rhombohedral InBP2 (R3m) was studied in DFT-PBE, where its formation energy from the elements equals 0.1 eV/atom.
Within DFT-HSE06, a 2D slab of cadmium iodide is found to have an IP of 6.9 eV.
A sheet of TiHf2S6 was studied in DFT-PBEsol, where its average nearest-neighbor distance ⟨dNN⟩ equals 2.463 Å, its separation of the outermost nuclei along the surface normal equals 2.943 Å, its cell parameter a equals 3.522 Å, its unit-cell edge length b equals 18.27 Å and its average distance from the Hf site to its 6 nearest neighbors equals 2.516 Å.
Within MACE-MPA-0 (machine-learned potential), orthorhombic Al3As2Sb (Imm2) (uniaxially strained by -1% along [010]) is found to have a mean atomic volume of 25 Å³/atom.
Within DFT-PBEsol, a 2D slab of Sr2CuO2I2 (ε_biax = -0.5% in plane) (remark: doubtful) is found to have a N(E) within ~0.2 eV of EF of 0.185 states/eV per atom.
triclinic HfWGeSiO8 (P-1) was studied in PET-MAD-S 1.6 (machine-learned potential), where its minimum optical phonon frequency ω_min at the Γ point (imaginary modes negative) equals 119.3 cm⁻¹.
Within DFT (LDA), YVSe4 (P-6m2) (on the lattice of BiVSe4) is found to have a spin polarization P close to the Fermi level of -9.85 % and a maximum local spin moment of 0.887 μB.
Within DFT-PBEsol, monoclinic hafnium zirconium titanium nitride Hf2Zr3Ti2N7 (C2/m) is found to have a cell parameter a of 10.45 Å, a unit-cell edge length b of 3.147 Å, a unit-cell edge length c of 9.436 Å, a density of 8.866 g cm⁻³, an average nearest-neighbor distance ⟨dNN⟩ of 2.177 Å and a cell angle beta (conventional cell) of 95.55 deg.
Within DFT-r2SCAN, a sheet of PtSe2 is found to have a calculated lowest direct band-gap energy E_dir of 1.798 eV.
orthorhombic TaW3 intermetallic (Ama2) (uniaxially strained by +2.25% along [001]) was studied in DFT-PBEsol, where its N(E) within ~0.2 eV of EF equals 0.645 states/eV per atom.
monoclinic sodium tin tungsten oxide Na6SnWO8 (P2) (ε_biax = +1.2% in the (001) plane) was studied in DFT-PBEsol, where its cell parameter a equals 5.516 Å, its unit-cell edge length b equals 6.680 Å, its unit-cell edge length c equals 5.769 Å, its density equals 4.719 g cm⁻³, its average nearest-neighbor distance ⟨dNN⟩ equals 2.094 Å and its smallest first-neighbour distance of oxygen equals 1.845 Å.
GeSi3O8 (Fmm2) (at 3 GPa) was studied in HSE06@PBE, where its calculated band gap equals 6.8 eV.
Within MACE-MPA-0 (machine-learned potential), Mg2SnGeO6 (R3) is found to have an elastic tensor component C44 of 97.09 GPa, a ν_VRH of 0.265, a longitudinal wave velocity of the polycrystalline aggregate of 7.615 km s⁻¹, an aggregate shear-wave velocity VS of 4.305 km s⁻¹ and a θD from the mean sound velocity of 647.1 K.
Within PBE0, perovskite lutetium chromite (remark: not the ground state) is found to have a magnetic moment of 0.6 μ_B/atom.
Within DFT-PBEsol, orthorhombic Hf2NiCu intermetallic (Amm2) (+1.6% (010) biaxial strain, out-of-plane dimension fixed) (remark: doubtful: the average over energy may be far from the value at the Fermi level itself, and can even change the other way) is found to have a N(E) within ~0.2 eV of EF of 0.989 states/eV per atom.
hexagonal zirconium molybdenum sulfide ZrMoS4 (P-6m2) was studied in GFN1-xTB (tight binding) (remark: doubtful: it relaxed to a cell whose proportions differ from the given one's by over 8%), where its mean atomic volume equals 19 Å³/atom.
Within DFT-PBE, trigonal manganese niobium phosphide MnNbP2 (P-3m1) is found to have a N(E) within ~0.2 eV of EF of 0.577 states/eV per atom, an average electron speed at the Fermi level of 3.083 10⁵ m/s, a spin polarization P close to the Fermi level of -12.58 % and a maximum local spin moment of 2.058 μB.
In experiments on NaTaO3 (orthorhombic perovskite, Pnma), the formation enthalpy is -2.856 eV/atom (powder, 298 K, oxide melt solution calorimetry with thermochemical cycle). rhombohedral sodium tantalate (R3c) was studied in DFT-PBEsol, where its formation energy from the elements equals -2.7 eV/atom.
cubic titanium ruthenium telluride TiRuTe (F-43m) (ε_biax = +4.5% in the (111) plane) was studied in PET-OMAD-S (machine-learned potential), where its mean atomic volume equals 19 Å³/atom.
WNi (P4/mmm) was studied in DFT-PBEsol, where its N(E) within ~0.2 eV of EF equals 0.895 states/eV per atom and its average electron speed at the Fermi level equals 4.249 10⁵ m/s.
Within DFT-PBEsol, monoclinic tantalum ruthenium oxide TaRuO4 (P21/c) is found to have a mean atomic volume of 10 Å³/atom.
In5GaP6 (Cm) was studied in PET-MAD-S 1.6 (machine-learned potential), where its formation energy from the elements equals -0.4 eV/atom.
tetragonal yttrium gallium aluminum nitride YGaAl2N4 (P-42m) was studied in DFT-PBEsol, where its bulk modulus K equals 165 GPa.
Within DFT-PBE, a 2D slab of hafnium diselenide (ε_biax = -0.5% in plane) is found to have an E_vac − E_CBM of 5.5 eV.
Within DFT (LDA), monoclinic lead cadmium mercury selenide PbCd6HgSe8 (Pm) (ε_biax = +1% in the (001) plane) is found to have a mean atomic volume of 29 Å³/atom.
Within DFT-r2SCAN, Ba2PbZrO6 (P4/mmm) is found to have a mean atomic volume of 15 Å³/atom.
orthorhombic platinum palladium tin silicide PtPdSnSi (Pmc21) was studied in LAK (remark: doubtful: it includes the strain energy of another functional's geometry), where its formation energy from the elements equals -0.3 eV/atom.
hexagonal hafnium cobalt phosphide HfCo3P2 (P6/mmm) was studied in MACE-MPA-0 (machine-learned potential), where its minimum optical phonon frequency ω_min at the Γ point (imaginary modes negative) equals 63.73 cm⁻¹.
Within DFT-PBEsol, trigonal InGaAsSb (P3m1) (ε_biax = +1% in the (0001) plane) is found to have a N(E) within ~0.2 eV of EF of 0.121 states/eV per atom.
Within DFT-PBEsol, GaVC2 (P63mc) is found to have a formation energy from the elements of 0.4 eV/atom.
tetragonal sodium yttrium tin oxide NaYSn2O6 (P4/mmm) was studied in DFT-PBEsol, where its electron effective mass equals 0.23 m_e.
A 2D slab of Zr4S5Se3 (ε_biax = +1.6% in plane) was studied in RPBE, where its hole conductivity effective mass (directional harmonic mean) equals 0.204 m_e.